Calculated properties

formula & symmetry & system & method & K0 [GPa] & experiment \\
\hline
rock-salt BN & - & - & r²SCAN & 399 & BN (zincblende, F-43m): bulk modulus = 381 GPa (single crystal, Brillouin scattering) \\
rock-salt ZrN & - & - & PBEsol & 270 & bulk modulus = 248 GPa \\
TaNbP₂ & Pmm2 & - & PBE & 193 & - \\
B2 AuMg & - & - & SevenNet-l3i5 (machine-learned potential) & 85 & - \\
Hf₄Cr₂BN & P3̄m1 & - & MACE-MPA-0 (machine-learned potential) & 98 & - \\
InGaS₂ & R3m & - & PBE+D3 & 31 & - \\
BaPbSn2O6 & P4/mmm & - & PBE & 139 & - \\
AuGaPAs & Pmm2 & - & PET-OMat-S (machine-learned potential) & 68 & - \\
inverse perovskite Ba3PbO & Pm-3m & - & PBE & 34 & - \\
Li3Hg & Pm-3m & - & PBEsol & 27 & - \\
PtPdSi & F4̄3m & - & PBE & 184 & - \\
Ga₆As₅Sb & Cm & - & PET-OMat-S (machine-learned potential) & 54 & - \\
SnZrO₃ & R3m & - & SevenNet-l3i5 (machine-learned potential) & 109 & - \\
Au₄Pb₂P₃Sb & Cm & - & PET-MAD-S 1.6 (machine-learned potential) & 66 & - \\
Au₃Bi₃In₂Sn & P3m1 & - & SevenNet-0 (machine-learned potential) & 53 & - \\
ScGa2AlO6 & R3 & - & PBEsol & 208 & - \\
BiTe & P63/mmc & started as NiAs type & PBE+D3(BJ) & 49 & - \\
HfTi₂N₃ & I4/mmm & - & SevenNet-0 (machine-learned potential) & 288 & - \\
La₂PbSnO₆ & R3̄ & - & PBEsol & 93 & - \\
Zn₅HgS₃Te₃ & P3m1 & - & Stillinger-Weber (force field) & 85 & - \\
HfTiTe4 & P-3m1 & - & PBE+D3(BJ) & 36 & - \\
Co₂FeCd & Fm3̄m & lattice parameters set to Co₂FeAl values & SevenNet-0 (machine-learned potential) & 350 & - \\
CsH & Pm3̄m & - & PBE & 14 & bulk modulus = 14.2 GPa (8-coordinate, high-pressure phase) \\
Co2PtPd & Cmmm & - & EAM (force field) & 223 & - \\
CdZn₃Te₄ & P4̄3m & - & LDA & 57 & - \\
fcc Ir & - & - & TPSS & 369 & bulk modulus = 360 GPa (fcc, 300 K, MgO pressure medium, to 35 GPa, XRD compression) \\
BaI₂ & P6̄2m & - & PBE & 22 & - \\
Janus SnSSe & P3m1 & - & PBE+D3(BJ) & 35 & - \\
YLu₂F₉ & P3̄m1 & - & SevenNet-l3i5 (machine-learned potential) & 92 & - \\
MgZn₅O₆ & Cm & - & rigid-ion Morse (force field) & 145 & - \\
ScHfCo2 & Pm-3m & - & PET-OMat-S (machine-learned potential) & 125 & - \\
rock-salt VN & Fm3̄m & - & PBE & 316 & VN (Fm-3m): bulk modulus = 267.7 GPa (film, from elastic constants measured by line-focus acoustic microscopy) \\